compound  space group  case  method  remark  result  experimental value
orthorhombic MgSeO3(100) surface  Pnma, No. 62  thickness t = 8.8 Å  HSE06  -  electron affinity χ 2.67 eV  -
rhombohedral CoRhF6  R-3, No. 148  -  CHGNet 0.3.0 (machine-learned potential)  -  c44 22.76 GPa; Hill-averaged Poisson ratio 0.202; polycrystalline P-wave velocity 3.160 km s⁻¹; speed of sound (shear waves, polycrystal) 1.932 km s⁻¹; Debye temperature from elastic constants 271.0 K  -
cubic Ba2ZrTiO6  Fm-3m, No. 225  -  DSH+SOC  -  theoretical widest DOS gap near the Fermi level E_F 4.935 eV; theoretical ε(lowest unoccupied) − ε(highest occupied) 4.935 eV  Ba2ZrTiO6 (alloy, Pm-3m): band gap 3.3 eV (diffuse reflectance)
monoclinic ordered InAs0.4Sb0.6  C2/m, No. 12  In_i[0] center, 30-site supercell, all Δμ = 0 relative to the elemental phases  HSE06  doubtful: it includes the strain energy of another functional's geometry  formation energy 0.27 eV  -